We ran GGA-PBEsol on a Hf-for-vanadium substitution (Hf_V) in B-vanadia (C2/c) (substitution level 1/8) (remark: doubtful: the cell isn't fully relaxed) and found that its theoretical widest band gap in the vicinity of the Fermi level is 1.603 eV and its theoretical HOMO-LUMO energy gap ΔEHL is 0.000 eV. Measurements on undoped V2O5 (orthorhombic layered (Pmmn)) find an optical gap of 2.3 eV (single crystal, 300 K, transmission EELS).
When a neutral vacant Te site (Va_Te) (site 2 of 4) in Zn5Mg2Te7 (Imm2) (28-site supercell) is calculated with r2SCAN meta-GGA, the theoretical widest band gap in the vicinity of the Fermi level is 1.760 eV and the theoretical HOMO-LUMO energy gap ΔEHL is 1.760 eV.
We ran HSE06 hybrid DFT on a neutral H interstitial in MnB2TiO6 (R-3) (40-atom cell) and found that its theoretical widest band gap in the vicinity of the Fermi level is 1.356 eV, its theoretical HOMO-LUMO energy gap ΔEHL is 1.149 eV, its total spin moment ms of the cell is 21 μB and its maximum atom-resolved spin moment is 4.460 μB.
We ran GW (G0W0@HSE06) on BiAlCd2O6 (R3) (remark: doubtful) and found that its theoretical widest band gap in the vicinity of the Fermi level is 2.454 eV.